First-principles data

formula  symmetry  system  theory  calculated minimum direct band gap [eV]  measured
h-boron nitride  -  +0.75% (0001) biaxial strain  HSE06@PBE  4.781  BN (hexagonal layered, P63/mmc): smallest direct gap = 6.36 eV (film, 300 K, photocurrent excitation spectroscopy)
Ga4SeS3  P3m1  +2.4% uniaxial strain along [1-100], other dimensions held  HSE06@PBE  1.882  -
AlGa<sub>4</sub>InP<sub>6</sub>  Cm, No. 8  +0.5% (100) biaxial strain  PBE  1.370  -
CdZnS2  P3m1  +1% biaxial strain in the (0001) plane  HSE06@PBE  2.377  -
MgCdZnS3  P3m1  +1.2% biaxial strain in the (0001) plane  PBE  1.601  -
ordered Ge<sub>1.5</sub>Si<sub>1.5</sub>N<sub>4</sub>  C2, No. 5  -1.6% (001) biaxial strain  PBEsol  3.145  -
B<sub>2</sub>AsSb  P-4m2, No. 115  -  GW (G0W0 from LDA)  1.462  -
Ag<sub>7</sub>InS<sub>4</sub>  C2/m, No. 12  -  RPBE+D3  1.068  -
LiBiSn2O6  R3  -  PBEsol  2.680  -
Sc<sub>2</sub>Ge<sub>2</sub>Se<sub>5</sub>  P-3m1, No. 164  -  GW (G0W0 from PBEsol)  1.070  -
TiGeO<sub>4</sub>  Cmmm, No. 65  -1.6% (001) biaxial strain  B3LYP  3.092  -
ordered Ge<sub>2.5</sub>Si<sub>0.5</sub>N<sub>4</sub>  R-3m, No. 166  -  LDA  2.050  -
SnTiPb<sub>2</sub>O<sub>6</sub>  Amm2, No. 38  strained +4.5% in shear between [001] and [010]  PBE0  3.948  -
cubic barium zirconium oxide  Pm-3m, No. 221  at 8 GPa, starting from the P4mm structure  HSE06@PBE  5.344  BaZrO3 (cubic perovskite, Pm-3m) at ambient pressure: smallest direct gap = 4.86 eV (UV-visible transmittance)
ordered Ga<sub>0.4</sub>Al<sub>0.6</sub>P<sub>0.6</sub>As<sub>0.4</sub>  R3m, No. 160  +0.75% [0001] uniaxial strain  PBE  1.175  -
WHfLi<sub>2</sub>O<sub>6</sub>  R3, No. 146  -  PBE  3.146  -